First-principles data

| formula | space group | system | functional | remark | result | measured |
|---|---|---|---|---|---|---|
| PdMoO₄ | Pc, no. 7 | - | DFT-r2SCAN | - | volume 11.2 Å³ per atom | - |
| HfNbSe₄ | P6₃/mmc, no. 194 | - | r2SCAN+rVV10 | the magnetic order is undecided | magnetic moment 0.15 μB per atom | - |
| RaBiO₃ | R3, no. 146 | - | DFT-HSE06 | - | computed least direct gap 2.80 eV | - |
| In3SnGeSbAs2 | R3m | - | DFT-r2SCAN | - | bulk modulus 52 GPa | - |
| TlSr₄Hf₁₂TaO₃₂ | R3̄, no. 148 | - | DFT-HSE06 | - | volume 12.6 Å³ per atom | - |
| Fe₂Co₂B | Pmmn, no. 59 | - | DFT-r2SCAN | the magnetic order is undecided | magnetic moment 1.48 μB per atom | - |
| PdTl₆Te₂ | Fm3̄m, no. 225 | - | r2SCAN+rVV10 | - | volume 29.8 Å³ per atom | - |
| Mg₄VO₅ | I4/mmm, no. 139 | - | r2SCAN+U | - | computed least direct gap 3.07 eV | - |
| In₇Ge₃ | I4/mmm, no. 139 | - | DFT-r2SCAN | - | computed band gap 0.00 eV | - |
| Y₂MgZrTe₆ | P2, no. 3 | without spin polarization | r2SCAN+rVV10 | - | formation energy -1.31 eV per atom | - |
| Zr₂WB₂ | P4/mbm, no. 127 | - | DFT-r2SCAN | - | magnetic moment 0.00 μB per atom | - |
| CoPdZrO₆ | P4₂nm, no. 102 | - | r2SCAN+U | - | formation energy -1.63 eV per atom | - |
| SrGa2GeN4 | P21 | - | DFT-r2SCAN | - | magnetic moment 0.00 μB per atom | - |
| Cs₂NiFeO₄ | P2₁, no. 4 | - | r2SCAN+U | - | magnetic moment 0.00 μB per atom | - |
| MgNiGe₃As₄ | P1̄, no. 2 | - | r2SCAN+rVV10 | - | formation energy -0.17 eV per atom | - |
| ZnMn₄O₅ | I4̄, no. 82 | - | DFT-HSE06 | - | computed least direct gap 1.87 eV; density 4.69 g/cm³; energy above competing phases 14 meV/atom | - |
| (0001) La₄Cu₃In₅ surface | P6̄m2, no. 187 | - | DFT-PBEsol | - | surface energy 1.05 J/m² | - |
| (041) NbV₂C surface | Cmcm, no. 63 | - | DFT-r2SCAN | - | surface energy 2.92 J/m² | - |
| (120) GeSeS₂ surface | P2₁2₁2₁, no. 19 | - | DFT-r2SCAN | - | surface energy 0.35 J/m² | - |
| MgGaAlO4 | P4122 | - | DFT-r2SCAN | - | density 4.55 g/cm³; cohesive energy 5.63 eV/atom | - |
| BaMn₂SbP | I4mm, no. 107 | - | r2SCANh | - | magnetic moment 0.00 μB per atom | - |
| WC-type VN | P-6m2 | - | the RPA on the bulk modulus (on r2SCAN's orbitals) | - | bulk modulus by the RPA 322 GPa | VN (B1, Fm-3m): bulk modulus 268 GPa (film on MgO substrate, may not reflect bulk value) |
| (0001) tungsten dinitride surface | P6₃/mmc, no. 194 | - | DFT-r2SCAN | - | work function 6.74 eV | - |
| CoAl₂Si | C2/m, no. 12 | - | DFT-r2SCAN | - | magnetic moment 0.00 μB per atom | - |
| Zn₂WO₄ | P4₁22, no. 91 | - | r2SCAN+U | - | net moment per magnetic atom with spins free to turn 0.00 μB | - |
| SnNb2O6 | C2/c | - | DFT-r2SCAN | - | volume 13.0 Å³ per atom | volume 12.87 Å³/atom (diffraction) |
| TaNbC₂ | P6₃/mmc, no. 194 | - | DFT-r2SCAN | - | bulk modulus 325 GPa | - |
| CuP | I4/mmm | - | the learned potential PET-MAD, at its own relaxed structure and not DFT's | - | volume in a learned potential, at its own relaxed structure 16.95 Å³ per atom; formation energy in a learned potential, at its own relaxed structures -0.033 eV per atom; energy above rivals in a learned potential, at its own relaxed structures 97 meV per atom | - |
| Fe₇As₁₇ | C2/m, no. 12 | - | DFT-r2SCAN | the magnetic order is undecided | magnetic moment 0.12 μB per atom | - |
| Fe₉Sn | Cmmm, no. 65 | - | DFT-r2SCAN | - | largest atomic moment 2.84 μB; magnetisation 2.19 T; size of the spin polarisation at Fermi level 42 %; lead of parallel spins over the best other order 55 meV per magnetic atom | - |
| Mn₃PdP₄ | P2₁/m, no. 11 | - | DFT-r2SCAN | - | density 6.35 g/cm³; energy above competing phases 50 meV/atom; cohesive energy 3.91 eV/atom; states at Fermi level 0.46 per eV per atom | - |
| PbMgCO₄ | Pnma, no. 62 | - | the learned potential PET-MAD, at its own relaxed structure and not DFT's | - | volume in a learned potential, at its own relaxed structure 12.89 Å³ per atom; formation energy in a learned potential, at its own relaxed structures -1.927 eV per atom; energy above rivals in a learned potential, at its own relaxed structures 14 meV per atom | - |